Computed values

When SrTiSb (I4/mmm, no. 139) (under biaxial strain of +0.5% in the (110) plane) is calculated with OFR2, the V/N is 27.2 Å^3/atom.
We ran DFT-HSE06 on Hf₂NbRh₆Zn₃ (Immm, no. 71) (uniaxially strained by -2.25% along [010]) and found that its V/N is 14.8 Å^3/atom.
We ran N12 on SrNiAu₂ (R3m, no. 160) and found that its V/N is 21.9 Å^3/atom.
When InAl₂B₂As₅ (Imm2, no. 44) is calculated with DFT (LDA), the V/N is 19.0 Å^3/atom.
When Ba₂SrCu₃O₆ (C2/m, no. 12) (under biaxial strain of +1.6% in the (100) plane) is calculated with DFT-HSE06, the V/N is 14.8 Å^3/atom.
We ran MACE-MPA-0+D3(BJ) (machine-learned potential) on NaCd₂InSe₃S (Cm, no. 8) and found that its V/N is 28.4 Å^3/atom.
We ran MEAM (force field) on Pt₇Ni₂ (P-31m, no. 162) (under 5 GPa) and found that its V/N is 14.0 Å^3/atom.
We ran mBEEF on Rb₂NaGaI₄ (P2/m, no. 10) (under 1 GPa) and found that its V/N is 40.8 Å^3/atom.
When half-Heusler TiCoAs is calculated with OFR2, the V/N is 14.2 Å^3/atom.
We ran AM05 on SrAl2O4 (C2) and found that its V/N is 13.9 Å^3/atom. When SrAl2O4 (P21) is measured, the volume is 13.71 Å³/atom (diffraction).
We ran SG4 on BaCuSi (P-6m2, no. 187) and found that its V/N is 24.1 Å^3/atom.
We ran PET-MAD-S 1.6 (machine-learned potential) on titanium arsenide (P6₃/mmc, no. 194) and found that its V/N is 17.3 Å^3/atom.
We ran TPSS on magnesium germanium nitride (R3m, no. 160) (uniaxially strained by +1% along [0001]) and found that its V/N is 12.1 Å^3/atom.
When BCl (P4₂/nmc, no. 137) (under 0.5 GPa) is calculated with HSE06+D3, the V/N is 22.1 Å^3/atom. In the lab, BCl (P42/nmc) at ambient pressure shows a volume of 22.29 Å³/atom (diffraction).
When 15R-zinc sulfide (R3m, no. 160) (uniaxially strained by -1.5% along [1-100]) is calculated with DFT (LDA), the V/N is 18.9 Å^3/atom. Experimentally, unstrained ZnS (15-layer polytype, R3m) has a volume of 19.85 Å³/atom (diffraction).
When In2S3 (C2/m) is calculated with TM, the V/N is 22.6 Å^3/atom. Experiment gives In2S3 (R-3c) a volume of 21.83 Å³/atom (diffraction).